revPBE+D3 predicts that Pt2Tm (Fd-3m) has a formation energy of -1.05 eV per atom.
LDA gives kesterite-type CZTS a formation energy of -0.51 eV per atom. Measurements on Cu2ZnSnS4 (I-4) find a formation enthalpy of -468 kJ/mol (at 298 K, by reaction calorimetry from simple sulphides).
LAK predicts that Rh2Y (Fd-3m) has a volume of 18.5 Å³ per atom. In experiments on it, the volume is 17.49 Å³/atom (diffraction).
PBE+D3 gives ilmenite-type cobalt titanate (remark: D3 may have made this false; in its own antiferromagnetic order) a magnetic moment of 0.00 μB per atom.
DD-r2SCANH with spin-orbit coupling gives orthorhombic iodine (geometry optimized at the r²SCAN+rVV10 level) a calculated band gap of 1.38 eV. Experiment gives it a band gap of 1.3 eV.
HSE06 gives NbInSr2O6 (P2_1/c) a calculated least direct gap of 5.50 eV.
HSEsol predicts that CdCl2-type nickel iodide has a spin moment of Ni of 1.50 μB. Experimentally, it has an ordered moment of 1.6 μB (for Ni, 4.2 K, neutron diffraction).
r2SCAN+rVV10 predicts that BaTi4O9 (Pmmn) has a static dielectric constant of 42.7. When it is measured, the static permittivity is 40 (ceramic, at 4 GHz).
RPBE predicts that SnZrS3 (Pnma) (remark: it relaxed far from the starting structure; without LO-TO splitting) has a highest zone-center phonon of 314 cm⁻¹. In the lab, SnZrS3 (Pnma) shows a highest zone-centre phonon of 331.5 cm⁻¹ (single crystal, 5 K, Raman).
rev-vdW-DF2 predicts that NbCsB2O6 (Pmn2_1) has a formation energy of -2.65 eV per atom.
AM05 predicts that RhSb3 (Im-3) has a lattice constant a of 9.241 Å. In experiments on it, a = 9.229 Å.
revTPSS predicts that farringtonite magnesium phosphate has a formation energy of -2.65 eV per atom. Experiment gives Mg3(PO4)2 (P21/c) a formation enthalpy of -3780.7 kJ/mol (298 K).
rev-vdW-DF2 gives Ruddlesden-Popper Sr2TiO4 (I4/mmm) a volume of 13.6 Å³ per atom. In the lab, it shows a volume of 13.58 Å³/atom (diffraction).
optB86b-vdW predicts that cobalt monoboride (Pnma) has a magnetic moment of 0.00 μB per atom.
PBE gives calcite-type iron borate a spin moment of Fe of 3.72 μB. Experimentally, it has an ordered moment of 4.7 μB (for Fe, 77 K).
PBE predicts that PbFCl-type strontium fluorochloride has a bulk modulus of 47 GPa. In the lab, it shows a bulk modulus of 61 GPa.
HSE06 gives alpha-IrV a lattice constant a of 5.722 Å, a lattice constant b of 6.732 Å and a lattice constant c of 2.820 Å. As measured, it has a = 5.791, b = 6.756, c = 2.796 Å (diffraction, on the paper's own axes).
vdW-DF3-opt2 gives xenotime terbium phosphate a volume of 12.1 Å³ per atom. In experiments on TbPO4 (I41/amd), the volume is 12.18 Å³/atom (diffraction).
rev-vdW-DF2 predicts that bismuth zinc oxyborate (Pba2) has a formation energy of -1.91 eV per atom.
BEEF-vdW gives B1 niobium carbide an elastic constant C33 of 658 GPa, an elastic constant C44 of 168 GPa and an elastic constant C66 of 168 GPa. Experiment gives it a C44 of 150 GPa (rock salt, single crystal).
r2SCAN+D4 predicts that Cs2ZnGe3S8 (P21/c) (remark: it relaxed far from the starting structure) has a volume of 27.7 Å³ per atom. Measurements on it find a volume of 27.55 Å³/atom (293 K, diffraction).
r2SCAN gives cadmium telluride (geometry optimized at the r²SCAN+rVV10 level) an electronic permittivity of 7.49. When it is measured, the electronic permittivity is 7.2 (optical dielectric constant).
HSE06 predicts that B2 AgY has a volume of 24.2 Å³ per atom. In the lab, it shows a volume of 23.70 Å³/atom (diffraction).
PBE predicts that antifluorite Mg2Ge (Fm-3m) has a bulk modulus of 50 GPa. Experimentally, Mg2Ge (Fm-3m) has a bulk modulus of 54.6 GPa (Voigt average from measured stiffnesses).
rev-vdW-DF2 gives TiMn2 (P63/mmc) a magnetic moment of 0.00 μB per atom.
r2SCAN0 predicts that spinel-type potassium tetracyanozincate has a volume of 22.2 Å³ per atom. Experiment gives it a volume of 22.41 Å³/atom (diffraction).
RPBE gives half-Heusler lithium zinc phosphide a lattice constant a of 5.814 Å. In experiments on it, a = 5.779 Å (MgAgAs type).
B3LYP gives calcium metaniobate (Pbcn) a static dielectric constant of 19.5. As measured, it has a static permittivity of 22.8 (298 K, component 11, at 5-500 kHz).
vdW-DF2 gives rubidium metaborate (R-3c) a formation energy of -2.52 eV per atom. As measured, it has a formation enthalpy of -971 kJ/mol, or -2.516 eV/atom (298 K).
r2SCAN gives uranium trisilicide (Pm-3m) a spin moment of U of 1.07 μB.
PBE+D3 gives 1T-NiTe2 (P-3m1) (remark: D3 may have made this false) a spin moment of Ni of 0.00 μB.
RPA gives β-sodium disulfide (P6_3/mmc) (with r2SCAN cell and atomic positions) a formation energy of -1.08 eV per atom. Experiment gives it a formation enthalpy of -398 kJ/mol (powder, 298.15 K, experimental value quoted from the National Bureau of Standards tables).